{"compound": "zincite (ZnO)", "system": "(10-10) face, 8.5 Å slab", "method": "PBE0@PBE", "ionization energy [eV]": 7.76, "lab value": "ionisation energy = 8 eV ((10-10) face)"}
{"compound": "InGa3O6", "space_group": "R3", "system": "Ge substituting for Ga (site 3 of 3), 1 in 12", "method": "DFT-LDA", "remark": "doubtful: it includes the strain energy of another functional's geometry", "substitutional energy [eV]": 1.93}
{"compound": "PbSnSSe", "space_group": "R3m", "system": "(11-20) surface, 8.4 Å film", "method": "GGA-PBEsol", "EA [eV]": 3.61}
{"compound": "orthorhombic Al1 Ga2 N3", "space_group": "Imm2, No. 44", "method": "GGA-PBEsol", "volume per atom [Å³ per atom]": 11.1}